DFT results

Within revPBE, HfZrO4 in No. 115 (+4.5% biaxial (001) strain at constant perpendicular cell length) is found to have a calculated electronic band gap of 3.58 eV.
Within HSE, zinc-blende SiGe in No. 216 is found to have a calculated electronic band gap of 1.14 eV. Experiment gives Si0.5Ge0.5 (alloy, amorphous) an optical gap of 1.43 eV (film, hydrogenated a-Si,Ge:H, about 50 at.% Ge, magnetron sputtered, Tauc plot).
KMnSb in P4/nmm was studied in DFT-LDA, where its calculated electronic band gap equals 0.50 eV.
HfO2 in P42/nmc was studied in GGA-PBE, where its calculated electronic band gap equals 4.59 eV. In the lab, HfO2 (monoclinic, P21/c) shows a band gap of 5.8 eV.
Within GW (G0W0@PBE), Sn2GeSi7 in No. 8 (ε_biax = +2% in the (010) plane) is found to have a calculated electronic band gap of 0.59 eV.
Within GW (G0W0@PBE), GaAl2P3 in No. 156 is found to have a calculated electronic band gap of 2.23 eV.
Within DFT-LDA, InGaS2 in P-6m2 is found to have a calculated electronic band gap of 1.00 eV.
Within GGA-PBE, K6ZnSe4 in No. 186 (ε_biax = +0.75% in the (0001) plane) is found to have a calculated electronic band gap of 1.65 eV.
Within GGA-PBEsol, NaNiO2 in No. 14 (ε_biax = +1% in the (001) plane) is found to have a calculated electronic band gap of 0.00 eV.
Within HSE06@PBE, AgInClBr in No. 38 (ε_[100] = -1%, uniaxial) is found to have a calculated electronic band gap of 1.78 eV.
Within WC, CoNi3GeSi3 in No. 6 is found to have a calculated electronic band gap of 0.00 eV.
MgAl2HfO6 in P4/mmm was studied in HSEsol, where its calculated electronic band gap equals 3.66 eV.
Within r²SCAN, TaNbCN in No. 156 (ε_biax = -3.6% in the (10-10) plane) is found to have a calculated electronic band gap of 0.00 eV.
Within GGA-PBE, Nb3Ti2N5 in No. 139 (same cell size and shape as Hf3Ti2N5) is found to have a calculated electronic band gap of 0.00 eV.
Within MS2, ZnSiN2 in No. 160 (at 5 gigapascals) is found to have a calculated electronic band gap of 1.01 eV.
CsGeCl3 in Pm-3m (on the lattice of CsGeBr3) was studied in GLLB-SC, where its calculated electronic band gap equals 2.70 eV.
BAlN2 in No. 115 was studied in r²SCAN, where its calculated electronic band gap equals 3.65 eV.
β-TaNO was studied in HSE06@PBE, where its calculated electronic band gap equals 3.30 eV. Experiment gives it a band gap of 2.29 eV.
TaNbAsP in No. 25 was studied in GGA-PBEsol, where its calculated electronic band gap equals 0.00 eV.
Within PBE+D3(BJ), In2GaBi3 in No. 156 is found to have a calculated electronic band gap of 0.00 eV.
Within HSE06@PBE, ZrSiC2 in No. 186 is found to have a calculated electronic band gap of 1.63 eV.
Within r²SCAN, CuGaSSe in No. 9 is found to have a calculated electronic band gap of 0.63 eV. When CuGaSSe (I-42d) is measured, the band gap is 2.08 eV (experimental value quoted from Samanta).
Within HSE, Ba2ZrTiO6 in No. 38 (ε_[100] = +1%, uniaxial) is found to have a calculated electronic band gap of 4.24 eV. In experiments on unstrained Ba2ZrTiO6 (alloy, Pm-3m), the band gap is 3.3 eV (diffuse reflectance).
PbFCl-type CaFBr in No. 129 was studied in GGA-PBE (remark: doubtful: it relaxed to a cell whose proportions differ from the given one's by over 8%), where its calculated electronic band gap equals 5.08 eV.
Within GGA-PBEsol, YAlSe3 in P63/mmc (remark: doubtful: the gap is so narrow that the bands may be crossed or inverted) is found to have a calculated electronic band gap of 0.10 eV.
Within HSE06@PBE, SnGeSi2O8 in No. 10 is found to have a calculated electronic band gap of 4.39 eV.
PtCu2Al3 in No. 42 was studied in r²SCAN, where its calculated electronic band gap equals 0.00 eV.
Within GGA-PBE, 4H-SiC (ε_biax = +1.2% in the (0001) plane) is found to have a calculated electronic band gap of 2.23 eV. When unstrained SiC (4H, P63mc) is measured, the band gap is 3.26 eV (300 K).
FeB-type HfSi (ε_[100] = +1%, uniaxial) was studied in GGA-PBEsol, where its calculated electronic band gap equals 0.00 eV.
Within PBE0@PBE, InGaN2 in No. 8 (ε_[100] = -1.6%, uniaxial) is found to have a calculated electronic band gap of 1.88 eV. Experimentally, In0.5Ga0.5N (alloy, wurtzite, P63mc) has a band gap of 1.75 eV (film, 295 K, optical absorption).
Within DFT-LDA, brookite TiO2 in No. 61 (ε_biax = -1.5% in the (001) plane) is found to have a calculated electronic band gap of 2.21 eV. When unstrained TiO2 (brookite, Pbca) is measured, the band gap is 3.0 eV.
PbSiN2 in No. 156 was studied in HSE06@PBE, where its calculated electronic band gap equals 1.40 eV.